Calculated properties

Within r2SCAN, MgHg4S4Se in R3m (remark: without LO-TO splitting) is found to have a highest-frequency Γ mode without LO–TO splitting of 355 cm⁻¹.
Within PBEsol, alpha-Si3N4 in P31c (remark: without LO-TO splitting) is found to have a highest-frequency Γ mode without LO–TO splitting of 1013 cm⁻¹. Experiment gives it a highest zone-centre phonon of 1034 cm⁻¹ (powder, Raman spectroscopy at room temperature).
Within HSE06, V2W in I4/mmm (in the Ta2W lattice) (remark: without LO-TO splitting) is found to have a highest-frequency Γ mode without LO–TO splitting of 193 cm⁻¹.
AlAu2Y in Fm-3m was studied in PET-OMat-S (machine-learned potential) (remark: without LO-TO splitting), where its highest-frequency Γ mode without LO–TO splitting equals 185 cm⁻¹.
Within MACE-MPA-0 (machine-learned potential), Na2H2ClF3 in Pm (remark: without LO-TO splitting) is found to have a highest-frequency Γ mode without LO–TO splitting of 1744 cm⁻¹.
Within PET-OMat-S (machine-learned potential), Ga5IrSc3 in P-62m (remark: without LO-TO splitting) is found to have a highest-frequency Γ mode without LO–TO splitting of 231 cm⁻¹.
Within rVV10, sulfur dioxide (SO2) in P21 (3 GPa) (remark: without LO-TO splitting) is found to have a highest-frequency Γ mode without LO–TO splitting of 1210 cm⁻¹. In experiments on SO2 (Aea2) at ambient pressure, the highest zone-centre phonon is 1322 cm⁻¹ (infrared absorption).
Within PBEsol, AuRbS2Zn in Cmme (remark: without LO-TO splitting) is found to have a highest-frequency Γ mode without LO–TO splitting of 336 cm⁻¹.
Within PBEsol, BLiSe2 in I-42d (1.5 GPa) (remark: without LO-TO splitting) is found to have a highest-frequency Γ mode without LO–TO splitting of 627 cm⁻¹.
Br6PdPt in R-3 (in the NiPtBr6 lattice) was studied in r2SCAN (remark: doubtful: a missing or small moment may come from starting with too little spin, or none; without LO-TO splitting), where its highest-frequency Γ mode without LO–TO splitting equals 210 cm⁻¹.
MgCu4Sn in F-43m (+2% biaxial strain in the (001) plane, other dimensions held) was studied in r2SCAN (remark: without LO-TO splitting), where its highest-frequency Γ mode without LO–TO splitting equals 285 cm⁻¹.
RhAl4 in R-3m was studied in r2SCAN (remark: without LO-TO splitting), where its highest-frequency Γ mode without LO–TO splitting equals 386 cm⁻¹.